DFT results

trigonal VHf2S3Te3 in P3m1 (on the lattice of Hf2NbS3Te3) was studied in rVV10, where its magnetic moment per atom equals 0.14 Bohr magnetons per atom.
trigonal Cd4SSe2Te in P3m1 was studied in Stillinger-Weber (force field), where its Hill-averaged shear modulus GH equals 28.40 GPa, its Young's modulus (Voigt–Reuss–Hill average) equals 71.84 GPa, its second-order elastic constant C11 equals 87.92 GPa, its second-order elastic constant C12 equals 32.32 GPa, its second-order elastic constant C13 equals 29.99 GPa and its second-order elastic constant C33 equals 97.87 GPa.
Within r2SCAN, MgZr3Au2NiAl2 in Amm2 is found to have an enthalpy of formation of -0.61 eV atom⁻¹.
LiBO2 in Cc was studied in MACE-MPA-0 (machine-learned potential), where its volume per atom equals 10.1 Å³ per atom. As measured, LiBO2 (P21/c) has a volume of 9.26 Å³/atom (diffraction).